DFT results

## wurtzite AlAs [P63mc]
PET-OMat-S+D3(BJ) (machine-learned potential) results
volume: 22.8 Å³ per atom
experiment: AlAs (F-43m): volume = 22.67 Å³/atom (diffraction)

## Al2NP [P3m1]
optB86b-vdW results
lowest optical phonon at the zone centre (negative if imaginary): 146.1 cm⁻¹

## HfZrRe2Si2 [P-62m]
DFT (PBE) results
lattice constant a: 6.980 Å
lattice constant c: 6.836 Å
density: 12.06 g/cm³
mean distance to the nearest neighbour: 2.590 Å

## Mg5ZnO6 [P4/mmm]
MACE-MPA-0 (machine-learned potential) results
formation energy: -2.60 eV per atom

## CaGeCS [#25]
HSE06+D3(BJ) results
calculated smallest direct gap: 1.551 eV

## Co2AgPd2Si5 [P4mm]
DFT (r2SCAN) results
formation energy: -0.06 eV per atom

## LuCs3Cl3Br3 [#160], under an applied pressure of 1.5 GPa
PET-OMAD-S (machine-learned potential) results
volume: 37.3 Å³ per atom

## Ga7P4As3 [#8]
GFN1-xTB (tight binding) results
bulk modulus: 64 GPa

## NbTa2PS10 [#25]
DFT (r2SCAN) results
density of states within about 0.4 eV of the Fermi level: 0.387 states/eV per atom

## Co2Fe3 [#69], +0.75% equibiaxial strain in (001)
DFT (LDA) results
magnetic moment: 2.09 μB per atom

## VSr2ScO6 [#123]
PET-OMat-S (machine-learned potential) results
elastic constant C44: 72.73 GPa

## Sr6CN2Te [#123], under an applied pressure of 6 GPa
HSE06@PBE results
calculated band gap: 0.81 eV

## AlGa2LuO6 [#146]
MACE-MPA-0+D3(BJ) (machine-learned potential) results
lowest optical phonon at the zone centre (negative if imaginary): 140.8 cm⁻¹

## CsRbBa2Cl6 [P4/mmm]
DFT (PBEsol) results
remark: doubtful
hole mass (harmonic mean over directions): 2.792 m_e

## CaB6 [#221]
MACE-MPA-0 (machine-learned potential) results
longitudinal speed of sound in a polycrystal: 9.513 km/s
transverse speed of sound in a polycrystal: 4.779 km/s
elastic Debye temperature: 739.2 K
experiment: Debye temperature = 700 K (diffraction, x-ray)

## PdCs2I6 [#139], +0.5% equibiaxial strain in (001)
DFT (r2SCAN) results
electron effective mass: 0.15 electron masses